anhydrite (CaSO4) (space group Cmcm, no. 63) | r2SCAN+rVV10 | volume: 12.5 Å³ per atom [lab value: volume 12.76 Å³/atom (diffraction)]
Ba2MgSb2 (space group Pnma, no. 62) | r2SCAN+rVV10 | volume: 38.4 Å³ per atom
LiAlS2 (space group P3m1, no. 156) | r2SCAN+rVV10 | volume: 19.5 Å³ per atom
HgAl2Te4 (space group I-42m, no. 121) | HSE06+D3 | volume: 30.2 Å³ per atom
B2 ScPt (space group Pm-3m, no. 221) | PBE | volume: 18.0 Å³ per atom [lab value: volume 17.48 Å³/atom (diffraction)]
GdNiGe (space group Pnma) | r2SCAN | volume: 18.0 Å³ per atom
D022 TaNi3 (space group I4/mmm, no. 139) | r2SCAN | volume: 12.0 Å³ per atom [lab value: volume 12.26 Å³/atom (diffraction)]
RbBiRh2O6 (space group R-3, no. 148) | PBEsol | volume: 17.4 Å³ per atom
half-Heusler ZrIrAs | r2SCAN+rVV10 | volume: 19.0 Å³ per atom
L21 Rh2CuSn | r2SCAN | volume: 14.6 Å³ per atom [lab value: volume 14.51 Å³/atom (diffraction)]
TlSi3As3 (space group Pbam, no. 55) | r2SCAN+rVV10 | volume: 24.5 Å³ per atom
Cu2CdI4 (space group I-42m, no. 121) | optB86b-vdW | volume: 32.2 Å³ per atom
SrS3 (space group P-421m, no. 113) | r2SCAN+rVV10 | volume: 22.1 Å³ per atom
Na2MoO4 (space group Cmcm, no. 63) | r2SCAN+U | volume: 14.9 Å³ per atom [lab value: Na2MoO4 (Fd-3m): volume 13.50 Å³/atom (298 K, diffraction)]
W7Mo2Ge (space group P4/nmm, no. 129) | r2SCAN | volume: 15.7 Å³ per atom
TaIrTe2 (space group P3m1) | r2SCAN+rVV10 | volume: 26.1 Å³ per atom